Computed values

ZrV2C2 (R-3m) by DFT (r2SCAN) (remark: without LO-TO splitting) → highest phonon wavenumber at q = 0 (without LO–TO splitting) 602 cm^-1
MnScAlS2Se2 (P1) by BEEF-vdW → volume 26.4 Å^3/atom
Mg2PtRhCu4 (I4/mmm) by DFT (r2SCAN) → lowest zone-centre optic mode frequency (negative when imaginary) 80.53 cm^-1
Cu3VS3Se (R3m) by MACE-MPA-0 (machine-learned potential) → Hill shear modulus 26.05 GPa, Young's modulus (Voigt–Reuss–Hill average) 64.47 GPa, elastic constant C11 71.63 GPa, elastic constant C12 21.09 GPa, elastic constant C13 27.48 GPa, elastic constant C33 73.88 GPa
MgZnSn2O6 (Imm2) by DFT-PBEsol → Hill shear modulus 25.68 GPa, Young's modulus (Voigt–Reuss–Hill average) 69.76 GPa, maximum zone-centre vibrational frequency of the computational cell 729.2 cm^-1, energy of mixing ΔE_mix (reference states: ZnSnO3 and MgSnO3, both in space group Amm2) 1.061 meV/atom, Poisson's ratio (Voigt–Reuss–Hill average) 0.358, longitudinal sound velocity v_l (polycrystalline) 5.257 km/s
LaPdBi (F-43m) by MS-B86bl → volume 27.3 Å^3/atom
Al4N3P (Pm), under biaxial strain of +3% in the (001) plane by hybrid DFT (HSE06) → volume 12.9 Å^3/atom
h-BN (P63/mmc), started as P63/mmc by DD-r2SCANH → computed lowest direct bandgap 7.001 eV; vs experiment: BN (hexagonal (layered), P63/mmc): smallest direct gap = 6.42 eV (film, 300 K, photocurrent excitation spectroscopy)
AgGaO2 (I-42d), -2.4% uniaxial strain along [110] by DFT (r2SCAN) → elastic strain energy 1.947 meV/atom, uniaxial stress (+ tensile, − compressive) -1.905 GPa
W2MoGeC4 (P3m1), +1% biaxial strain in the (11-20) plane, other dimensions held by DFT (LDA) → N(E) within ~0.2 eV of E_F 0.539 states/eV per atom
AgPSnS4 (Imma) by PET-OMAD-S (machine-learned potential) → volume 20.5 Å^3/atom
Al4P2AsSb (I-4) by DFT (r2SCAN) → volume 23.1 Å^3/atom